At the r2SCAN+rVV10 level, Al₅Sb₃Te₃ (space group Pmm2) shows a V/N of 30.6 Å3/atom.
According to r2SCAN, CaNi₄B (space group P6/mmm) has a V/N of 12.2 Å3/atom. In the lab, it shows a volume of 12.68 Å³/atom (diffraction).